Computed values

Calculations on D019 Fe3Ga with DFT-r2SCAN yield an electronic DOS in a window of about ±0.4 eV centered on the Fermi energy of 0.614 states/eV per atom, a spin polarisation of the electronic states near the Fermi level of -43.93 % and a maximum atom-resolved spin moment of 2.639 μ_B. In experiments on Fe3Ga (Fm-3m), the ordered moment is 1.7 μB (for Fe). With SCAN, we obtain for La8P4S3 (space group C2/m) an electronic DOS in a window of about ±0.4 eV centered on the Fermi energy of 0.536 states/eV per atom. With PET-OMAD-S (machine-learned potential), we obtain for the Ir-Ga-Al compound IrGaAl4 (space group I4_1/amd) a C44 of 52.92 GPa, a ν_VRH of 0.288, a polycrystalline longitudinal sound velocity of 5.086 km/s, an isotropic aggregate V_S of 2.773 km/s and an elastic-constant Debye temperature T_D of 355.0 K. With PBEsol+DMFT, we obtain for the vanadium cobalt germanide VCo6Ge (space group P4/mmm) a largest lasting magnetic moment of any d shell in the paramagnetic regime of 0.872 μ_B and a largest unscreened (instantaneous) d-shell local moment of 1.878 μ_B. With DFT-HSE06, we obtain for a tellurium dopant on a sulfur site (next to 1 Ca and 5 Sr) in strontium calcium sulfide Sr3CaS4 (space group Cmmm) (1 in 16) an a-axis length of 8.493 Å, a lattice constant b of 11.99 Å, a cell length c of 4.244 Å, an average distance from the impurity site to the 6 nearest atoms of 3.135 Å and an atomic volume change ΔΩ/Ω_0 of 2.280 %. With DFT-PBEsol, we obtain for the (010) surface of Ba2SrS3 (space group Immm) (9.3 Å film) a CBM depth below vacuum of 2.23 eV. With HISS, we obtain for an indium dopant on a cadmium site (next to 3 S and 1 Te) in Cd2S3Te3Zn4 (space group P3m1) (1 in 8) (remark: doubtful) a total spin moment m_s of the cell of 0.500 μ_B and a maximum atom-resolved spin moment of 0.133 μ_B. With DFT-PBEsol, we obtain for the (100) surface of Ca2Cu3O5 (space group Cmmm) (7.7 Å film) a surface formation energy of 1.09 J/m². Calculations on the (100) surface plane of scandium gallium oxide Sc4Ga2O (space group I4/mmm) (6.3 Å film) with DFT (LDA) yield an electronic DOS in a window of about ±0.2 eV centered on the Fermi energy of 1.115 states/eV per atom. With DFT-PBEsol, we obtain for the (10-10) surface plane of Ti-Mo-Al compound Ti3Mo3Al2 (space group R32) (4.1 Å film) a calculated energy band gap of 0.00 eV. With SOGGA, we obtain for the (10-10) surface plane of Hf-Rh-Ni-Ga compound Hf3Rh2NiGa3 (space group P-62m) (12.3 Å film) an electronic DOS in a window of about ±0.2 eV centered on the Fermi energy of 0.643 states/eV per atom. Calculations on Hf2Mo2C3Si (space group P3m1) with LAK yield an electronic DOS in a window of about ±0.4 eV centered on the Fermi energy of 0.399 states/eV per atom. With DFT-PBEsol, we obtain for MgPtPd4 (space group Cmmm) an electronic DOS in a window of about ±0.2 eV centered on the Fermi energy of 1.013 states/eV per atom, a Voigt–Reuss–Hill shear modulus of 65.59 GPa, a polycrystalline Young's modulus (Hill) of 175.7 GPa, a ν_VRH of 0.339, a polycrystalline longitudinal sound velocity of 4.721 km/s and an isotropic aggregate V_S of 2.328 km/s. Calculations on a zirconium dopant on a platinum site in PtS3Se5Sn3 (space group P3m1) (1 in 4) with DFT-r2SCAN (remark: doubtful: it includes the strain energy of another functional's geometry) yield a substitution energy E_sub of -2.99 eV. Calculations on the (11-20) surface plane of silver indium selenide AgInSe2 (space group R3m) (8.6 Å film) with DFT-r2SCAN yield an average distance from each atom to its closest neighbor of 2.557 Å, a geometric slab thickness excluding atomic radii of 7.700 Å and a shortest interatomic contact of 2.488 Å. Calculations on a tin dopant on a bismuth site in yttrium thallium bismuth sulfide YTl2BiS4 (space group P2/m) (1 in 4) with DFT-PBEsol yield a substitution energy E_sub of 0.28 eV.